Calculated properties

| formula | space group | system | theory | remark | result | experiment |
|---|---|---|---|---|---|---|
| SrCaZnGa | F-43m | on the lattice of SrCaMgGa | PBEsol | doubtful | average band velocity magnitude at E_F 5.827 10⁵ m/s | - |
| Sc2SbTe | P4/mmm | - | LDA+SOC | doubtful: it includes the strain energy of another functional's geometry | formation energy from the elements -1.1 eV/atom | - |
| K2PbBiSb | No. 46 | - | rev-vdW-DF2 | - | formation energy from the elements -0.2 eV/atom | - |
| ScHf3N4 | Cmmm | - | HSE06 | - | average volume per atom 11 Å3/atom | - |
| HfCu2Al | Fm-3m | on the lattice of TiCu2Al | PET-OMat-S (machine-learned potential) | without LO-TO splitting | maximum zone-center phonon frequency (no LO-TO splitting) 296 cm^-1 | - |
| In3Al2P2Sb3 | No. 160 | uniaxial ε_[1-100] = +3%, ε_⊥ = 0 | PBEsol | - | calculated E_gap 0.0 eV | - |
| CaLaNi2As2 | No. 164 | - | r2SCAN | - | theoretical density 6.204 g/cm^3; average nearest-neighbor distance ⟨d_NN⟩ 2.607 Å; cell length a 4.075 Å; lattice parameter c 8.304 Å; mean bond length between the La site and its 12 nearest neighbours 3.153 Å | - |
| InGaBi2S2 | Cm | - | r2SCAN | doubtful: it includes the strain energy of another functional's geometry | mixing enthalpy with respect to C2/m InBiS and C2/m GaBiS 4.287 meV/atom | - |
| Y2CoPtB | P4/mmm | +3% biaxial strain in the (110) plane, other dimensions held | r2SCAN | - | average nearest-neighbor distance ⟨d_NN⟩ 2.405 Å; min. Pt–1NN distance 3.167 Å; maximum distance from Pt to its first-shell neighbors 3.167 Å | - |
| AgCd2GaS4 | No. 31 | - | HSE06 | - | average volume per atom 24 Å3/atom | volume = 23.30 Å³/atom (293 K, diffraction) |
| HfZrB4 | No. 191 | - | LDA | - | average volume per atom 10 Å3/atom | - |
| Sn2S3Se | No. 164 | - | MACE-MPA-0+D3(BJ) (machine-learned potential) | - | average volume per atom 23 Å3/atom | - |
| Nb2Re3 | No. 12 | - | PET-OMat-S (machine-learned potential) | - | incompressibility 270 GPa | - |
| BaCd2 | P6/mmm | - | HSE06 | doubtful: it relaxed to a cell whose proportions differ from the given one's by over 8% | formation energy from the elements -0.3 eV/atom | - |
| Ga2Al2N3P | Cmm2 | +0.5% biaxial strain in the (001) plane | PET-MAD-S 1.6 (machine-learned potential) | - | softest optical mode frequency at q = 0 (negative if unstable) 158.3 cm^-1 | - |
| Na3InP2 | No. 72 | - | r²SCAN+D4+SOC | - | average electron effective mass 0.16 mₑ | - |
| cubic manganese hexafluorozirconate | No. 225 | biaxial ε_∥ = +0.5%, (001) plane | PBEsol | - | softest optical mode frequency at q = 0 (negative if unstable) 30.61 cm^-1 | - |
| MgBeGeSiAs4 | No. 82 | - | SevenNet-0 (machine-learned potential) | - | softest optical mode frequency at q = 0 (negative if unstable) 81.96 cm^-1 | - |
| Mg2PtZn | No. 194 | - | LDA | - | mean density of states in a window of roughly ±0.2 eV centred on E_F 0.435 states/eV per atom | - |
| GaAl2N2Sb | Cm | - | PET-MAD-S 1.6 (machine-learned potential) | - | softest optical mode frequency at q = 0 (negative if unstable) 109.7 cm^-1 | - |
| ScCo3B | No. 221 | - | PBEsol | without LO-TO splitting | maximum zone-center phonon frequency (no LO-TO splitting) 703 cm^-1 | - |
| Na4Hg4TeSe3 | No. 8 | - | r2SCAN | - | mean Se NN distance 2.514 Å; mean Te NN distance 2.682 Å | - |
| Ru3Al2Si | No. 123 | - | LDA | doubtful: it includes the strain energy of another functional's geometry | formation energy from the elements -0.7 eV/atom | - |
| Ba2CuAgC | No. 123 | - | MACE-MPA-0 (machine-learned potential) | without LO-TO splitting | maximum zone-center phonon frequency (no LO-TO splitting) 514 cm^-1 | - |